When a NbScSi4(010) slab [Amm2, No. 38] (5.5 Å film) is calculated with DFT-PBE, the D(E) averaged from about 0.2 eV below to about 0.2 eV above EF is 0.827 states/eV per atom.

We ran DFT (LDA) on a nanosheet of SnZrSe4 [C2/m, No. 12] (4 layers) and found that its D(E) averaged from about 0.2 eV below to about 0.2 eV above EF is 0.289 states/eV per atom.

We ran MS2 on GaAl2As3 [Immm] and found that its D(E) averaged from about 0.4 eV below to about 0.4 eV above EF is 0.407 states/eV per atom.

When a VZrSi2(100) slab [Pmn21, No. 31] (5.5 Å film) is calculated with DFT (LDA), the average nearest-neighbor distance is 2.438 Å, the film thickness t from the outermost nuclear positions is 3.892 Å and the smallest interatomic separation is 2.345 Å.

When the neutral oxygen self-interstitial (O_i) in silicon dioxide (SiO2) [P6322, No. 182] (36-atom cell) is calculated with DFT-PBEsol, the net magnetic moment of the simulation cell (spin only) is 2 μ_B.

We ran DFT-PBE on Sn substituting for Ge in Zr2Ge2PCl [P4mm] (1 in 8) and found that its substitution energy is 0.86 eV.

We ran DFT-PBE on LaNiSi [I41md] and found that its lattice constant a is 4.190 Å, its c-axis length is 14.02 Å, its D_calc is 6.090 g/cm3, its average nearest-neighbor distance is 2.607 Å and its smallest interatomic separation is 2.371 Å. In the lab, it shows a = 4.18, c = 14.078 Å (powder XRD).

When a Co2Fe(11-20) slab [P-6m2, No. 187] (6.1 Å film) is calculated with DFT-r2SCAN, the magnetization M is 2.16 μ_B/atom.

We ran SevenNet-0 (machine-learned potential) on Pt3NiSi4 [P21/m] and found that its ΔHf is -0.63 eV/atom.

When SnPb2Se3 [Immm, No. 71] is calculated with DFT-HSE06, the theoretical minimum vertical band gap is 0.315 eV. In experiments on SnPb2Se3 (alloy, Fm-3m), the band gap is 0.1 eV (film, doped, 2 K, infrared Landau-level magneto-spectroscopy).

We ran HSE06@PBE on a carbon atom occupying a nitrogen lattice site (CN) (next to 3 Ge) in ordered Ge1.5Si1.5N4 [R3, No. 146] (1 in 16) and found that its theoretical energy separation between the highest filled and lowest empty states is 2.349 eV, its net magnetic moment of the simulation cell (spin only) is 1 μ_B and its largest atomic spin magnetic moment is 0.241 μ_B.

We ran DFT-PBEsol on a neutral Os-on-Se antisite in OsSe2 [Pa-3] (24-atom cell) (remark: doubtful) and found that its D(E) averaged from about 0.4 eV below to about 0.4 eV above EF is 0.253 states/eV per atom.

When Hf2ZrS6 [C2/m] is calculated with HSE06@PBE, the theoretical minimum vertical band gap is 1.967 eV.

We ran WC on the (001) surface of Fe [Fm-3m] (9.1 Å film) (remark: doubtful: it includes the strain energy of another functional's geometry) and found that its surface energy σ is 2.98 J/m^2. Measurements on Fe (Im-3m) find a mean surface energy of 1.95 J/m² (in ultra high vacuum or helium).

We ran DFT (LDA) on a boron atom occupying a carbon lattice site (B_C) in rock salt vanadium monocarbide [Fm-3m, No. 225] (1 in 16) and found that its substitution energy is 0.21 eV.

When the neutral silicon vacancy (VSi) in ordered Si0.5Ge0.5O2 [Pnc2, No. 30] (24-atom cell) is calculated with DFT-r2SCAN, the theoretical largest eigenvalue gap in the neighborhood of the Fermi level is 3.261 eV and the theoretical energy separation between the highest filled and lowest empty states is 0.342 eV.